Q: What does DFT-PBE give for YFe2ZnP3 in Cmcm?
A: The lattice constant a is 3.914 Å, the lattice constant b is 6.736 Å and the lattice constant c is 18.49 Å.

Q: What does PBE+U give for Mn2BO4 in P21/c, monoclinic?
A: The lattice constant a is 3.318 Å, the lattice constant b is 9.635 Å, the lattice constant c is 9.945 Å and the β of the conventional cell is 108.8 °.
As measured, Mn2BO4 (P21/c) has a = 9.29, b = 9.538, c = 3.244 Å (monoclinic warwickite, charge ordered, 300 K, P21/n setting, X-ray powder diffraction, on the paper's own axes).

Q: What does DFT-PBE give for CuO in P42/mmc (-1% uniaxial strain along [110])?
A: The lattice constant a is 2.947 Å, the lattice constant c is 5.154 Å, the density is 5.904 g/cm³, the mean distance to the nearest neighbour is 1.957 Å, the shortest distance from O to its first shell of neighbours is 1.957 Å and the longest distance from O to its first shell of neighbours is 1.957 Å.
In experiments on unstrained CuO (C2/c), the density is 6.4 g/cm³ (293 to 298 K).

Task: estimate the PBE+D3(BJ) result for SnSeS in P1, triclinic (-0.5% biaxial strain in the (001) plane).
Answer: lattice constant a 6.467 Å, lattice constant b 6.468 Å, lattice constant c 7.017 Å, density 5.305 g/cm³, mean distance to the nearest neighbour 2.622 Å and shortest distance from Se to its first shell of neighbours 2.695 Å

Q: What does DFT-PBEsol give for Sn2CuAg5 in Pm, monoclinic?
A: The lattice constant a is 5.047 Å, the lattice constant b is 4.705 Å, the lattice constant c is 5.893 Å, the density is 9.972 g/cm³, the mean distance to the nearest neighbour is 2.849 Å and the β of the conventional cell is 90.34 °.

Q: What does DFT-PBE give for Fe2Tb5Si in I4/mcm, tetragonal?
A: The lattice constant a is 7.477 Å and the lattice constant c is 13.40 Å.

Q: What does DFT-PBEsol give for PtAg2H2 in Immm (+1.5% uniaxial strain along [010])?
A: The lattice constant a is 2.872 Å, the lattice constant b is 3.862 Å, the lattice constant c is 10.29 Å, the density is 12.01 g/cm³, the mean distance to the nearest neighbour is 1.775 Å and the shortest distance from Pt to its first shell of neighbours is 1.679 Å.

Task: estimate the DFT-PBEsol result for CdCuZnTe3 in Imm2 (-0.5% uniaxial strain along [010]).
Answer: lattice constant a 4.275 Å, lattice constant b 4.287 Å, lattice constant c 18.65 Å, density 6.064 g/cm³, mean distance to the nearest neighbour 2.606 Å and shortest distance from Cd to its first shell of neighbours 2.784 Å

Task: estimate the DFT-PBE result for In5RhCe in P4/mmm, tetragonal (-2.4% biaxial strain in the (001) plane).
Answer: lattice constant a 4.599 Å, lattice constant c 7.721 Å, density 8.306 g/cm³, mean distance to the nearest neighbour 2.898 Å, shortest distance from In to its first shell of neighbours 2.756 Å and longest distance from In to its first shell of neighbours 3.282 Å
Measurements on unstrained In5RhCe (tetragonal, P4/mmm) find a = 4.656, c = 7.542 Å.

Task: estimate the DFT-r2SCAN result for cubic potassium cadmium fluoride (at 6 GPa).
Answer: lattice constant a 4.276 Å, density 4.429 g/cm³, mean distance to the nearest neighbour 2.315 Å, shortest distance from K to its first shell of neighbours 3.024 Å, longest distance from K to its first shell of neighbours 3.024 Å and change in volume -7.322 %

Task: estimate the DFT-r2SCAN result for niobium phosphide (NbP) in I41md, tetragonal (-0.8% uniaxial strain along [110]).
Answer: lattice constant a 3.323 Å, lattice constant c 11.49 Å, density 6.486 g/cm³, mean distance to the nearest neighbour 2.528 Å, shortest distance from Nb to its first shell of neighbours 2.528 Å and longest distance from Nb to its first shell of neighbours 2.546 Å
Measurements on unstrained NbP (tetragonal, I41md) find a density of 6.5 g/cm³ (298 K). Measurements on unstrained NbP (β, NbAs type, I41md) find a = 3.334, c = 11.378 Å.

Q: What does DFT-PBE give for NiFe in C2/m?
A: The lattice constant a is 8.333 Å, the lattice constant b is 2.523 Å, the lattice constant c is 4.389 Å, the density is 8.375 g/cm³, the mean distance to the nearest neighbour is 2.461 Å and the β of the conventional cell is 100.1 °.
Measurements on NiFe (tetrataenite, P4/mmm) find a density of 8.275 g/cm³ (calculated from cell).

Task: estimate the DFT-PBEsol result for NbTiSr2O6 in P4/mmm, tetragonal.
Answer: lattice constant a 5.593 Å, lattice constant c 3.971 Å, density 5.508 g/cm³ and mean distance to the nearest neighbour 2.139 Å

Task: estimate the DFT-PBEsol result for HgMgSe2 in P3m1, trigonal.
Answer: lattice constant a 4.283 Å, lattice constant c 6.901 Å, density 5.800 g/cm³ and mean distance to the nearest neighbour 2.597 Å

Q: What does DFT-PBEsol give for In4SbAs3 in P3m1, trigonal (+1.6% biaxial strain in the (0001) plane)?
A: The lattice constant a is 4.444 Å, the lattice constant c is 14.25 Å, the density is 5.491 g/cm³, the mean distance to the nearest neighbour is 2.671 Å, the shortest distance from Sb to its first shell of neighbours is 2.779 Å and the longest distance from Sb to its first shell of neighbours is 2.835 Å.

Q: What does DFT-PBEsol give for a two-dimensional structure of Mo2Te3S?
A: The lattice constant a is 3.400 Å, the lattice constant b is 5.869 Å, the mean distance to the nearest neighbour is 2.548 Å and the height between the outermost atoms is 3.746 Å.

Q: What does DFT-PBE give for Cs6OBr4 in R-3c, rhombohedral (+1.6% biaxial strain in the (0001) plane)?
A: The lattice constant a is 14.23 Å, the lattice constant c is 17.48 Å, the density is 3.683 g/cm³, the mean distance to the nearest neighbour is 3.202 Å, the shortest distance from Cs to its first shell of neighbours is 2.912 Å and the longest distance from Cs to its first shell of neighbours is 2.912 Å.

Q: What does DFT-PBEsol give for ZrOSe in P213, cubic?
A: The lattice constant a is 5.795 Å, the density is 6.354 g/cm³ and the mean distance to the nearest neighbour is 2.287 Å.

Q: What does DFT-PBEsol give for Ge4SSeTe2 in Pm?
A: The lattice constant a is 4.152 Å, the lattice constant b is 4.003 Å, the lattice constant c is 11.45 Å, the density is 5.736 g/cm³, the mean distance to the nearest neighbour is 2.660 Å and the β of the conventional cell is 92.42 °.

Task: estimate the DFT (LDA) result for beta-NaFeO2-type magnesium silicon nitride.
Answer: lattice constant a 5.246 Å, lattice constant b 6.421 Å, lattice constant c 4.960 Å, density 3.197 g/cm³, mean distance to the nearest neighbour 1.816 Å and shortest distance from N to its first shell of neighbours 1.729 Å
Experiment gives it a = 5.282, b = 6.459, c = 4.986 Å (293 K, powder XRD, on the paper's own axes) and a density of 3140 kg/m³ (ceramic, 300 K).

Task: estimate the DFT-PBE result for Nb4BPS2 in P-3m1, trigonal.
Answer: lattice constant a 3.342 Å, lattice constant c 12.45 Å, density 6.584 g/cm³ and mean distance to the nearest neighbour 2.435 Å

Q: What does PBE+D3(BJ) give for WMoP2I2 in P-6m2?
A: The lattice constant a is 3.350 Å, the lattice constant c is 12.20 Å, the density is 8.346 g/cm³ and the mean distance to the nearest neighbour is 2.611 Å.

Task: estimate the DFT-PBEsol result for Pb2SbNbO6 in Amm2 (-1.2% biaxial strain in the (001) plane).
Answer: lattice constant a 7.988 Å, lattice constant b 6.040 Å, lattice constant c 6.633 Å, density 7.525 g/cm³, mean distance to the nearest neighbour 2.021 Å and shortest distance from Nb to its first shell of neighbours 1.841 Å

Q: What does DFT-r2SCAN give for Zr2SrBaO6 in P4/mmm, tetragonal (+2.4% uniaxial strain along [001])?
A: The lattice constant a is 5.883 Å, the lattice constant c is 4.277 Å, the density is 5.646 g/cm³, the mean distance to the nearest neighbour is 2.264 Å, the shortest distance from Zr to its first shell of neighbours is 2.080 Å and the longest distance from Zr to its first shell of neighbours is 2.139 Å.